Calculated properties

rev-vdW-DF2 predicts that Ga3N2Sb (#156) (+2.25% biaxial strain in the (0001) plane, other dimensions held) has an E_strained − E_unstrained of 12.56 meV atom⁻¹ and a mean in-plane stress σ_∥ (positive = tensile) of 5.201 GPa.

DFT (PBEsol) predicts that TiMg (Pm-3m) has a length of lattice vector a of 3.325 Å, a calculated density of 3.261 g/cm^3 and an average nearest-neighbour interatomic distance of 2.879 Å.

DFT (PBEsol) predicts that CuTiF6 (#2) (on the lattice of CuSnF6) has an average nearest-neighbour interatomic distance of 1.877 Å and a ⟨d⟩ from the Ti site to its 6 NNs of 1.877 Å.

PW91 gives Pt3In5Al (#156) a computed E_gap of 0.00 eV.

DFT-LDA gives ilmenite-type ZnSiO3 (#148) an energy relative to the Ibam phase of -43.45 meV atom⁻¹.

DFT-LDA predicts that L10 PtZn (P4/mmm) (+1% biaxial strain in the (001) plane) (remark: without LO-TO splitting) has an ω_max(Γ) of 212 1/cm.

r2SCAN meta-GGA gives La2LuInO6 (R3) a calculated density of 7.183 g/cm^3, an average nearest-neighbour interatomic distance of 2.225 Å, a length of lattice vector a of 5.864 Å, a cell parameter along the c axis of 15.46 Å and a ⟨d⟩ from the In site to its 6 NNs of 2.224 Å.

DFT (PBE) predicts that Li2MgMnPd4 (#166) (-2.4% biaxial strain in the (0001) plane) has a magnetic moment per atom of 0.56 μB per atom.

r2SCAN meta-GGA gives GaB2As2Sb (#156) a computed minimum direct band gap of 0.299 eV.

rev-vdW-DF2 gives W3MoSe7Te (#156) (+2% uniaxial strain along [1-100]) a computed minimum direct band gap of 0.882 eV.

DFT (PBEsol) gives TiTaNb2Co4 (#38) (+1.6% uniaxial strain along [001], other dimensions held) an average nearest-neighbour interatomic distance of 2.527 Å, a shortest bond length from Ti to its first coordination sphere of 2.500 Å and a maximum distance from Ti to its first-shell neighbors of 2.878 Å.

DFT-LDA gives α-LiAlO2 (#166) (+0.5% biaxial strain in the (11-20) plane) a cell parameter along the c axis of 14.04 Å, a calculated density of 3.486 g/cm^3, an average nearest-neighbour interatomic distance of 1.944 Å, a shortest bond length from Li to its first coordination sphere of 2.080 Å, a maximum distance from Li to its first-shell neighbors of 2.086 Å and a lattice strain perpendicular to the (11-20) planes of -0.144 %. In experiments on unstrained LiAlO2 (R-3m), a = 2.8, c = 14.216 Å (powder, X-ray diffraction). In experiments on unstrained LiAlO2 (α, R-3m), the density is 3.401 g/cm³.

HSE06@PBE gives zinc-blende CdSe a computed minimum direct band gap of 1.380 eV. Experimentally, it has a band gap of 1.7 eV (sphalerite, 300 K, direct).

HSE06@PBE gives cubic double perovskite MgSr2TeO6 a computed E_gap of 4.42 eV.

DFT (PBEsol) gives KY2AgO4 (#12) a shortest bond length from Ag to its first coordination sphere of 2.657 Å and a maximum distance from Ag to its first-shell neighbors of 2.657 Å.

MACE-MPA-0 (machine-learned potential) gives LiFe6Ga4 (#166) a bulk modulus of 112 GPa.

HSE06 hybrid DFT gives ScGe2SbTe5 (#156) a computed E_gap of 0.65 eV.

DFT (PBE) gives CdZnSn2O6 (#146) (-0.75% biaxial strain in the (10-10) plane) (remark: doubtful) a hole effective mass (harmonic mean over directions) of 2.906 m_0.

MACE-MPA-0 (machine-learned potential) gives TaCr3Si4 (R3) a volume of 13.5 Å³/atom.

DFT-LDA predicts that W2S3Se (#156) (remark: doubtful: it includes the strain energy of another functional's geometry) has an E_form of -0.90 eV per atom.

PBE+U predicts that MgMnZr2O6 (#146) has an E_form of -3.32 eV per atom.

PET-MAD-S 1.6 (machine-learned potential) predicts that Pb2NCl (#166) has a G_H of 14.86 GPa, an aggregate Young's modulus Y (VRH) of 41.13 GPa, a c11 of 77.45 GPa, a c12 of 46.94 GPa, a c13 of 46.42 GPa and a c33 of 98.99 GPa.

DFT (PBE) gives Cu2AuGa (Fm-3m) a density of states within about 0.2 eV of the Fermi energy of 0.269 states/eV per atom and an average Fermi velocity of 11.97 10⁵ m/s.

DFT (PBEsol) predicts that clausthalite (PbSe) has a volume of 28.3 Å³/atom. Experimentally, it has a volume of 28.45 Å³/atom (120 K, diffraction).